Q: What does r2SCAN give for NbWS2Te2 [P-6m2] (-3.6% biaxial strain in the (0001) plane)?
A: The electronic DOS in a window of about ±0.2 eV centered on the Fermi energy is 0.553 states/eV per atom.

Q: What does r²SCAN+rVV10 give for NiBr2 [#166] (+0.8% isotropic strain within the (0001) plane)?
A: The volume per atom is 23.6 Å³ per atom.
In experiments on unstrained NiBr2 (R-3m), the volume is 24.21 Å³/atom (diffraction).

Task: estimate the PBE+D3(BJ) result for BeTiN2 [#187].
Answer: ρ_calc 3.192 g/cm3, unit cell dimension a 3.133 Å, unit-cell parameter c 5.197 Å and average distance from the Ti site to its 3 nearest neighbors 1.809 Å

Task: estimate the PBE+D3(BJ)+SOC result for Au7Ag [#47] (ε = +1.5% along [001], all other strain components zero).
Answer: calculated energy band gap 0.00 eV

Task: estimate the r²SCAN+rVV10 result for Ba2ZrGeO6 [Amm2] (remark: without LO-TO splitting).
Answer: highest optical phonon frequency at Γ 734 cm⁻¹

Q: What does LDA give for wurtzite InSb (biaxially strained by +2% in the (0001) plane, cell otherwise fixed)?
A: The lowest optical phonon frequency at Γ (imaginary shown as negative) is 31.12 cm⁻¹.

Task: estimate the PBEsol result for VTaO4 [#36] (5 GPa).
Answer: volume per atom 10.9 Å³ per atom

Q: What does PBE give for a sheet of VCl3?
A: The workfunction is 5.73 eV.

Task: estimate the PET-MAD-S 1.6 (machine-learned potential) result for ordered Ga0.5Al0.5N [#156] (P3m1 ordering, 17% unlike pairs).
Answer: relative energy vs. the P3m1 ordering with 33% heteroatomic pairs 0.434 meV per atom

Q: What does SevenNet-0 (machine-learned potential) give for ZrSi2O6 [#21] (+1.2% isotropic strain within the (001) plane)?
A: The volume per atom is 17.8 Å³ per atom.

Task: estimate the LDA result for an atomically thin sheet of Bi2Te2Se (+1% in-plane biaxial strain).
Answer: effective mass of electrons 0.09 mₑ

Task: estimate the MACE-MPA-0+D3(BJ) (machine-learned potential) result for ordered Sc0.75In0.25N [#65].
Answer: volume per atom 11.5 Å³ per atom

Task: estimate the PBE result for CuNi4FeS8 [#216] ([111] axis strained uniaxially by -1%).
Answer: electronic DOS in a window of about ±0.4 eV centered on the Fermi energy 0.570 states/eV per atom

Q: What does GW (G0W0@PBE) give for wurtzite AlN [P63mc] (+2.25% shear strain between [0001] and [1-100])?
A: The calculated direct gap Eg,dir is 5.763 eV.
In experiments on unstrained AlN (P63mc), the band gap is 6.1 eV (direct).

Q: What does optB88-vdW give for CaFCl [#129] (+1.5% isotropic strain within the (001) plane)?
A: The volume per atom is 17.5 Å³ per atom.
In experiments on unstrained CaFCl (P4/nmm), the volume is 17.23 Å³/atom (diffraction).

Q: What does LDA give for ordered Ti0.5Zr0.5N [#187] (biaxially strained by +3% in the (10-10) plane, cell otherwise fixed)?
A: The electronic DOS in a window of about ±0.2 eV centered on the Fermi energy is 0.311 states/eV per atom, the ⟨vF⟩ is 4.896 10⁵ m/s, the energy difference ΔE with respect to the unstrained lattice is 37.87 meV per atom and the mean in-plane stress σ∥ (positive = tensile) is 18.45 GPa.